Simulation summary

Calculations on Dy2O3 [P6322] with r²SCAN (remark: 4f moments left out) yield a total magnetic moment per atom of 0.00 μB/atom.

Calculations on K2O3(ClO4) [Pmn21] with GGA-PBEsol (remark: the magnetic order is undecided) yield a total magnetic moment per atom of 0.00 μB/atom.

Calculations on LuPtSn [F-43m] with r²SCAN yield a mass density of 11.69 g cm⁻³, a cohesive energy of 5.54 eV per atom and a Fermi-level density of states of 0.82 per eV per atom.

Calculations on TlAg2EuTe4 [P4mm] with r2SCAN+rVV10 yield a volume of 28.6 Å^3/atom.

With r2SCAN+rVV10, we obtain for ThGeS3 [Pnma] an enthalpy of formation of -1.34 eV per atom.

With r²SCAN, we obtain for Pd$_{2}$NpGe$_{2}$ [P4/nmm, #129] a volume of 18.8 Å^3/atom.

Calculations on ScNaTe$_{2}$ [R$\bar{3}$m, #166] with r2SCAN+rVV10 yield a mass density of 4.72 g cm⁻³, an energy above the convex hull of competing phases of -95 meV/atom and a cohesive energy of 4.00 eV per atom.

With r2SCAN+rVV10, we obtain for Cr$_{2}$MnTl$_{2}$O$_{6}$ [C2/c, #15] (remark: the magnetic order is undecided) a total magnetic moment per atom of 0.00 μB/atom.

Calculations on AgTmH [P4/mmm, #123] with r²SCAN yield a volume of 15.3 Å^3/atom.

With r²SCAN, we obtain for OsPdCl$_{7}$ [P4$_{2}$/mmc, #131] a calculated energy band gap of 0.00 eV.

With r2SCAN+U, we obtain for K2VO3 [Cmcm] (remark: the magnetic order is undecided) a max. atomic moment of 0.75 μ_B, a μ$_{0M}$ of 0.13 T and an energy advantage of parallel spin alignment over the best alternative arrangement of 0.0 meV per magnetic atom.

With r²SCAN, we obtain for Al$_{5}$Au$_{2}$AgLa$_{2}$ [Ibam, #72] a total magnetic moment per atom of 0.00 μB/atom.

With GGA-PBE, we obtain for Fe$_{5}$Hf [F$\bar{4}$3m, #216] an enthalpy of formation of -0.17 eV per atom.

With HSE, we obtain for rock-salt magnesium sulphide an enthalpy of formation of -1.59 eV per atom. When it is measured, the formation enthalpy is -346 kJ/mol (298.15 K).

Calculations on PSF3 [P-3m1] with r2SCAN+D4 yield a volume of 21.5 Å^3/atom.

With derived from the RPA on formation and cohesion (on PBEsol's orbitals), we obtain for Co$_{2}$CaSi$_{2}$ [I4/mmm, #139] an E$_{form}$(RPA) normalised by the number of Ca atoms of -2.62 eV.

With r²SCAN, we obtain for 1T-NiLi$_{2}$O$_{2}$ a shear modulus of elasticity of 81 GPa and a modulus of elasticity of 202 GPa.

With r²SCAN, we obtain for Cu$_{2}$Li$_{2}$TeO$_{6}$ [C2/m, #12] a volume of 10.7 Å^3/atom.

Calculations on Cu3Au-type Pt$_{3}$Hf with r²SCAN yield a mass density of 19.72 g cm⁻³, an energy above the convex hull of competing phases of -143 meV/atom, a cohesive energy of 7.00 eV per atom and a Fermi-level density of states of 0.05 per eV per atom.

With r²SCAN, we obtain for Be$_{2}$Th$_{3}$Si$_{2}$C [R$\bar{3}$m, #166] a volume of 19.1 Å^3/atom.

Calculations on beta-rubidium silanide with the RPA on the volume (on PBE's orbitals) yield an equilibrium volume V$_{0}$ within the random phase approximation (RPA) of 17.95 Å^3/atom.

Calculations on Cs3Ni2I7 [I4/mmm] (transition: Néel) with r2SCAN+rVV10 fit to orders yield a θ$_{CW}$ (fit to energies of magnetic configurations) of -1007 K, a magnon bandwidth from energy mapping of 195 meV and a spin-wave velocity (total-energy mapping) of 111.2 km s⁻¹.

With GGA-PBE, we obtain for MnK$_{3}$Te$_{4}$Br [I4/mcm, #140] an enthalpy of formation of -0.69 eV per atom.

With r2SCANh, we obtain for MoTl$_{2}$NaF$_{6}$ [Fm$\bar{3}$m, #225] a calculated minimum direct band gap of 2.64 eV and a mass density of 6.71 g cm⁻³. When MoTl2NaF6 (Fm-3m) is measured, the density is 6.45 g/cm³ (elpasolite, powder).

With r2SCAN+U, we obtain for Ni$_{2}$Rb$_{2}$F$_{9}$ [Cm, #8] a mass density of 3.87 g cm⁻³ and an energy above the convex hull of competing phases of 124 meV/atom.

Calculations on ScUO4 [I4/mcm] with r²SCAN yield a mass density of 8.15 g cm⁻³, an energy above the convex hull of competing phases of 14 meV/atom and a cohesive energy of 7.15 eV per atom.

With LDA against the same mixture, we obtain for SrCd2Si2 [I4/mmm] (compare: mixture) a LDA decomposition energy (compound minus competing-phase mixture) of 24 meV/atom.

Calculations on Cs5GdO4 [C2] with GGA-PBE yield a mass density of 4.94 g cm⁻³, an energy above the convex hull of competing phases of 12 meV/atom and a cohesive energy of 3.58 eV per atom.

Calculations on RuO$_{2}$F [C2/c, #15] with r²SCAN yield a volume of 11.7 Å^3/atom.

Calculations on ditantalum nitride [P$\bar{3}$1m, #162] with r²SCAN yield an enthalpy of formation of -1.03 eV per atom. Measurements on it find a formation enthalpy of -270.7 kJ/mol (298.15 K, combustion bomb calorimetry).

Calculations on RbAuCl3 [P21/c] with HSE yield a calculated minimum direct band gap of 1.30 eV and a calculated electronic band gap E$_{g}$ with SOC included of 1.22 eV.

With r2SCAN+rVV10, we obtain for TlOBr [P4/nmm] a mass density of 8.18 g cm⁻³, a cohesive energy of 2.79 eV per atom and a Fermi-level density of states of 0.013 per eV per atom.